Calculated properties

According to GFN1-xTB (tight binding), 1T-PtS2 (space group P-3m1) (+3% biaxial strain in the (10-10) plane) has a strain energy per atom of -179.7 meV/atom and an average in-plane stress (tensile positive) of 5.423 GPa.
According to DFT (r2SCAN), CdAgKS2 (space group P2/c) has a lattice parameter a of 7.136 Å, a b-axis lattice constant of 5.508 Å, a c of 6.944 Å, a ρ of 4.064 g/cm^3, an average nearest-neighbor distance ⟨dNN⟩ of 2.574 Å and an angle β between the conventional lattice vectors a and c of 104.4 deg.
According to PET-MAD-S 1.6 (machine-learned potential), AlGa5N3As3 (space group P3m1) (-2.4% biaxial strain in the (0001) plane) has a strain energy per atom of 11.96 meV/atom and an average in-plane stress (tensile positive) of -4.961 GPa.
At the DFT-PBEsol level, Ga3AgEu (space group I4mm) (remark: not the ground state) shows a total magnetic moment per atom of 1.37 μB/atom.
According to EAM (force field), NiCo2Zr2 (space group Immm) (+0.8% biaxial strain in the (001) plane) has a strain energy per atom of 1.277 meV/atom and an average in-plane stress (tensile positive) of 1.639 GPa.
At the DFT-PBEsol level, InSbF6 (space group C2/m) (+3% uniaxial strain along [100]) shows a strain energy per atom of 0.290 meV/atom and a uniaxial stress (tension positive) of 0.647 GPa.
According to DFT-PBEsol, W2NbTa (space group Pmmm) (+1.5% biaxial strain in the (001) plane) has a calculated Eg of 0.00 eV.
At the PET-OMat-S (machine-learned potential) level, Ni3IrSi2 (space group P-6m2) shows a lowest zone-center optical phonon frequency (negative if imaginary) of 28.48 1/cm.
According to hybrid DFT (HSE06), AuCs5O2Te (space group P4/mmm) (+1.5% uniaxial strain along [001], other dimensions held) has a calculated direct band gap of 2.180 eV, a median photon energy hν for optical transitions of 6.918 eV, a strain energy per atom of 0.856 meV/atom and a uniaxial stress (tension positive) of 0.505 GPa.
According to B3LYP, Zn3Cd2S3Te2 (space group R3m) (on the lattice of Mg2Zn3S3Te2) has a calculated direct band gap of 1.651 eV.
At the DFT-PBEsol level, Cd4PbSe5 (space group R3m) shows a directional harmonic mean hole mass ⟨1/mh*⟩⁻¹ of 0.788 m0.
At the vdW-DF level, Bi4Cu2Ba (space group Cmmm) shows a calculated Eg of 0.00 eV.
At the GW (G0W0@r²SCAN) level, TaLi3O4 (space group I-43m) shows a calculated Eg of 6.94 eV. Experiment gives TaLi3O4 (alloy, Fm-3m) a band gap of 4.65 eV.
According to HSE06+BSE, CaSbO3 (space group R-3) has an optical reflectance for 589 nm light of 20.70 % and a real refractive index (589 nm) of 2.670.
According to DFT-PBEsol, Li2ZnSiTe4 (space group P1) has a ρ of 4.578 g/cm^3, an average nearest-neighbor distance ⟨dNN⟩ of 2.575 Å, a lattice parameter a of 7.154 Å, a b-axis lattice constant of 7.204 Å, a c of 9.267 Å and a mean distance between the zinc site and the 3 closest atoms of 2.640 Å.
At the r²SCAN+rVV10 level, L12 Fe3Pt (space group Pm-3m) shows a Fermi-surface average of vF of 3.055 10⁵ m/s, a spin polarization near EF of -79.62 % and a largest local spin magnetic moment μ_spin of 3.052 μ_B. When it is measured, the ordered moment is 2.7 μB (ordered fcc, for Fe).
At the DFT-PBEsol level, Ni5U (space group F-43m) (+3% biaxial strain in the (001) plane) shows a calculated Eg of 0.00 eV.
At the PET-MAD-S 1.6 (machine-learned potential) level, SnAuSb (space group P2_13) (+3% biaxial strain in the (001) plane) shows a strain energy per atom of 14.35 meV/atom and an average in-plane stress (tensile positive) of 2.808 GPa.
At the hybrid DFT (HSE06) level, Ta2O5 (space group Pmmn) (+1% uniaxial strain along [100], other dimensions held) shows a calculated Eg of 3.53 eV. In the lab, unstrained Ta2O5 (Amm2) shows a band gap of 4.0 eV (powder, diffuse reflectance).
According to DFT (r2SCAN), Sn2Rh3Ba (space group P6/mmm) (-2% biaxial strain in the (11-20) plane) (remark: doubtful) has a DOS near EF (about ±0.2 eV) of 0.300 states/eV per atom and a strain energy per atom of 13.01 meV/atom.
At the DFT-PBEsol level, IrAg2Br6 (space group Fm-3m) shows a lowest zone-center optical phonon frequency (negative if imaginary) of -98.30 1/cm.
At the rVV10 level, mitrofanovite Pt3Te4 shows a mean atomic volume of 25.2 Å3/atom. As measured, Pt3Te4 (R-3m) has a volume of 23.21 Å³/atom (diffraction).
At the MS0 level, Pd3Co (space group P4/nmm) (on the lattice of CoNi3) shows a DOS near EF (about ±0.2 eV) of 0.958 states/eV per atom, a spin polarization near EF of -13.45 % and a largest local spin magnetic moment μ_spin of 1.760 μ_B. In experiments on unstrained Pd3Co (alloy, Fm-3m), the ordered moment is 2 μB (for Co, neutron diffuse scattering).
At the hybrid DFT (HSE06) level, PtW3S6Se2 (space group P3m1) (on the lattice of Zr3PtS6Se2) shows a calculated Eg of 0.00 eV.